Calculated properties

Compound & Symmetry & System & Method & Result & experiment \\
\hline
Pb$_{3}$ZnO$_{4}$ (201) & P2$_{1}$3 & - & r²SCAN & surface energy per unit area 0.4 J/m2 & - \\
CaAl$_{9}$Bi$_{2}$Sb$_{7}$Te & R3m & - & HSE06 & computed smallest direct gap 1.13 eV & - \\
Ag$_{2}$Mg$_{2}$CdSe$_{4}$ & R$\bar{3}$m & - & r²SCAN+rVV10 & energy relative to competing phases 64 meV/atom & - \\
defect chalcopyrite ZnGa$_{2}$Se$_{4}$ & I$\bar{4}$ & - & r²SCAN+rVV10 & shear modulus 29 GPa; E 71 GPa & - \\
MgCoAlB$_{6}$ & Pmma & - & r²SCAN & crystallographic density D$_{x}$ 3.85 g cm⁻³; cohesive energy per atom 5.44 eV per atom; density of states at the Fermi energy 0.115 per eV per atom & - \\
SrNb2V2O11 & Cc & - & r²SCAN & average volume per atom 15 A^3/atom & - \\
CdGe$_{2}$Te$_{2}$Br$_{2}$ & P$\bar{3}$m1 & - & r²SCAN & net magnetization 0.0 μB per atom & - \\
WO$_{3}$ & P2$_{1}$/c & - & r²SCAN+U & ε$_{∞}$ 5.18; minimum optical phonon frequency at q = 0 44 cm^-1; highest zone-centre vibrational frequency including the LO shift 1075 cm^-1; lowest polar phonon frequency 69 cm^-1; birefringence Δn at zero frequency 7.85 & WO3 (phase not stated): electronic permittivity 5 (298 K, evaporated film) \\
Bi2SbTe3 & P-3m1 & - & r²SCAN & computed VBM–CBM gap 0.0 eV & - \\
Ba$_{2}$PbTiO$_{6}$ & P4mm & - & G0W0 from r²SCAN & electron energy at the onset of rapid impact ionization from G0W0 10.6 eV; computed G0W0 band gap used for the impact ionization rates 2.63 eV; G0W0 onset energy for rapid impact ionization by hot holes 5.9 eV; G_0W_0 lifetime τ$_{e}$ at E − E$_{CBM}$ = 15 eV 1.49 fs & - \\
Fr2Rb2Se & R-3m & - & r²SCAN & energy relative to competing phases 67 meV/atom; density of states at the Fermi energy 0.49 per eV per atom & - \\
delafossite CuAlO2 & R-3m & gap: own, wavelength: 348, period: 100, width: 30, height: 150 & r²SCAN, with independent particles & Re(ñ) of the film at 348 nm 2.84; film k at 348 nm 1.04 & - \\
ZnWO$_{3}$F$_{2}$ & C2/m & - & r²SCANh & computed smallest direct gap 4.90 eV; computed E$_{g}$ (with SOC) 4.70 eV; crystallographic density D$_{x}$ 5.93 g cm⁻³; energy relative to competing phases 45 meV/atom & - \\
TmCuZnS$_{3}$ & R3m & temperature: 300 & r²SCAN+rVV10 & κ$_{L}$ along c at 300 K (r2SCAN-BTE) 6.26 W/mK & - \\
hexagonal WC & P-6m2 & - & r²SCAN & incompressibility 404 GPa & bulk modulus 384 GPa (WC-type (Bh), given as compressive modulus) \\
Al$_{2}$O$_{3}$ & P$\bar{3}$m1 & - & r²SCAN, at 300 K with vibrations & V(300 K) from r2SCAN with phonon contributions 10.24 A^3/atom & Al2O3 (R-3c): volume 8.50 Å³/atom (diffraction) \\
KBe$_{4}$As$_{3}$ & P4/mmm & - & r²SCAN & crystallographic density D$_{x}$ 3.58 g cm⁻³; energy relative to competing phases -34 meV/atom; cohesive energy per atom 3.44 eV per atom & - \\
cubic ScN & - & - & phonons at Γ and the response to a field (r²SCAN) & DC dielectric constant specified in the AMSET settings 50.0; effective polar-mode energy E$_{po}$ 81 meV & - \\
Nb3As2Te2 & P-3m1 & - & optB86b-vdW & crystallographic density D$_{x}$ 7.60 g cm⁻³; energy relative to competing phases 50 meV/atom; density of states at the Fermi energy 0.64 per eV per atom & - \\
Rb2PbO3 & Cmc21 & - & r²SCAN & average volume per atom 20 A^3/atom & volume 20.34 Å³/atom (diffraction) \\
orthorhombic MgAg2SiTe4 & Pmn2_1 & - & r²SCAN & incompressibility 42 GPa & - \\
AcInBiSb (110) & P2$_{1}$/m & - & r²SCAN & vacuum work function 3.6 eV & - \\
Rh$_{3}$PbGe$_{2}$ & P$\bar{6}$2m & - & r²SCAN & net magnetization 0.0 μB per atom & - \\
KMgHF$_{2}$ & Pmma & - & r²SCAN+rVV10 & average volume per atom 12 A^3/atom & - \\